According to HSEsol, orthorhombic Tl₂TiO₃ in #36 has a calculated direct band gap of 3.14 eV, a calculated fundamental gap including spin–orbit effects of 2.52 eV, a ρ of 8.30 g cm⁻³ and an energy above the convex hull of competing phases of 88 meV per atom.
According to r2SCANh, OsTeS in P213 has a calculated direct band gap of 1.24 eV, a calculated fundamental gap including spin–orbit effects of 0.73 eV, a ρ of 10.56 g cm⁻³ and an energy above the convex hull of competing phases of 91 meV per atom.
According to HSE06 hybrid DFT, triclinic Ca₃N₄ in #2 has a calculated direct band gap of 1.12 eV.
According to HSE06 hybrid DFT, trigonal Ga₂SbAsSe₂ in #156 has a calculated direct band gap of 1.58 eV and a calculated fundamental gap including spin–orbit effects of 1.48 eV.
At the HSE06 hybrid DFT level, monoclinic NaSb₃O₈ in #14 shows a calculated direct band gap of 2.73 eV and a calculated fundamental gap including spin–orbit effects of 2.74 eV.
At the HSE06 hybrid DFT level, wurtzite BP shows a calculated direct band gap of 3.62 eV, a ρ of 3.00 g cm⁻³ and an energy above the convex hull of competing phases of 13 meV per atom. Experimentally, BP (F-43m) has a smallest direct gap of 4.25 eV (film, photo- and electroreflectance). Experimentally, BP (cubic, F-43m) has a density of 2.97 g/cm³ (theoretical density).
At the HSE06 hybrid DFT level, tetragonal LiIn₄Al₃As₆Te₂ in #115 shows a calculated direct band gap of 1.47 eV and a calculated fundamental gap including spin–orbit effects of 1.31 eV.
At the r2SCANh level, rhombohedral Ca₃Ga₂As₂S₂ in #166 shows a calculated direct band gap of 1.63 eV, a calculated fundamental gap including spin–orbit effects of 1.45 eV, a ρ of 3.81 g cm⁻³ and an energy above the convex hull of competing phases of 2 meV per atom.
According to r2SCAN+rVV10, orthorhombic CdVO₃Cl in #62 has a calculated direct band gap of 2.13 eV.
According to HSE06 hybrid DFT, rhombohedral Cu₃Au₄Al₇O₁₄ in #166 has a calculated direct band gap of 2.65 eV and a calculated fundamental gap including spin–orbit effects of 1.76 eV.
According to HSE06 hybrid DFT, monoclinic Cs₂GeTeSe₂ in #12 has a calculated direct band gap of 1.69 eV and a calculated fundamental gap including spin–orbit effects of 1.56 eV.
At the HSE06 hybrid DFT level, orthorhombic SiC₂H₃F₃ in #28 shows a calculated direct band gap of 7.64 eV.
At the HSE06 hybrid DFT level, rhombohedral Bi₂GeS₄ in #166 shows a calculated direct band gap of 1.27 eV and a calculated fundamental gap including spin–orbit effects of 0.79 eV.
According to HSE06 hybrid DFT, trigonal Ge₃Te₂Se in #164 has a calculated direct band gap of 0.42 eV and a calculated fundamental gap including spin–orbit effects of 0.27 eV.
According to HSE06 hybrid DFT, trigonal AgScTe₂ in #156 has a calculated direct band gap of 1.80 eV.
At the HSE06 hybrid DFT level, KTaO3 in Pm-3m shows a calculated direct band gap of 4.23 eV and a calculated fundamental gap including spin–orbit effects of 3.44 eV. When it is measured, the smallest direct gap is 4.15 eV (295 K, spectroscopic ellipsometry) and the band gap is 3.5 eV (n-type).
According to HSE06 hybrid DFT, tetragonal Cs₃SiF₇ in #127 has a calculated direct band gap of 8.06 eV.
At the HSE06 hybrid DFT level, orthorhombic CoGe in #62 shows a calculated direct band gap of 1.23 eV and a calculated fundamental gap including spin–orbit effects of 1.15 eV. When CoGe (P213) is measured, the band gap is 0 eV (metallic, no gap).
According to HSE06 hybrid DFT, monoclinic CsHfAsSe in #11 has a calculated direct band gap of 0.90 eV and a calculated fundamental gap including spin–orbit effects of 0.73 eV.
At the HSE06 hybrid DFT level, orthorhombic BaLu₂O₄ in #62 shows a calculated direct band gap of 4.69 eV and a calculated fundamental gap including spin–orbit effects of 4.67 eV.
At the r2SCANh level, orthorhombic ScAsS in #62 shows a calculated direct band gap of 0.83 eV, a calculated fundamental gap including spin–orbit effects of 0.55 eV, a ρ of 4.27 g cm⁻³ and an energy above the convex hull of competing phases of 121 meV per atom.
According to HSE06 hybrid DFT, monoclinic Al₂H₆B₃C₃P₅O₂₀ in #4 has a calculated direct band gap of 6.75 eV, a ρ of 2.29 g cm⁻³ and an energy above the convex hull of competing phases of 27 meV per atom.
At the HSE06 hybrid DFT level, cubic ZnTe shows a calculated direct band gap of 2.32 eV. Measurements on it find a band gap of 2.25 eV (cubic, 300 K).
At the HSE06 hybrid DFT level, orthorhombic BaCuScTe₃ in #63 shows a calculated direct band gap of 1.28 eV and a calculated fundamental gap including spin–orbit effects of 0.65 eV.
At the HSE06 hybrid DFT level, Li11Mg2N5 in P63/mmc shows a calculated direct band gap of 3.64 eV.
According to HSE06 hybrid DFT, monoclinic La₂Te₃O₁₂ in #15 has a calculated direct band gap of 4.40 eV, a calculated fundamental gap including spin–orbit effects of 4.35 eV, a ρ of 5.46 g cm⁻³ and an energy above the convex hull of competing phases of 48 meV per atom.
At the HSE06 hybrid DFT level, tetragonal MgCd₂BeS₄ in #82 shows a calculated direct band gap of 3.33 eV, a calculated fundamental gap including spin–orbit effects of 3.30 eV, a ρ of 3.74 g cm⁻³ and an energy above the convex hull of competing phases of 39 meV per atom.
At the HSE06 hybrid DFT level, KInO2 in R-3m shows a calculated direct band gap of 3.87 eV and a calculated fundamental gap including spin–orbit effects of 3.73 eV.
At the HSE06 hybrid DFT level, tetragonal RbAc₂GaSe₅ in #140 shows a calculated direct band gap of 1.69 eV, a calculated fundamental gap including spin–orbit effects of 1.69 eV, a ρ of 6.17 g cm⁻³ and an energy above the convex hull of competing phases of 49 meV per atom.
According to HSE06 hybrid DFT, tetragonal BiTh₂TaO₈ in #121 has a calculated direct band gap of 4.84 eV.
According to HSE06 hybrid DFT, sulvanite-type Cu₃TaTe₄ has a calculated direct band gap of 2.25 eV and a calculated fundamental gap including spin–orbit effects of 1.61 eV.
At the HSE06 hybrid DFT level, orthorhombic ZnAlPSe in #31 shows a calculated direct band gap of 2.84 eV and a calculated fundamental gap including spin–orbit effects of 2.77 eV.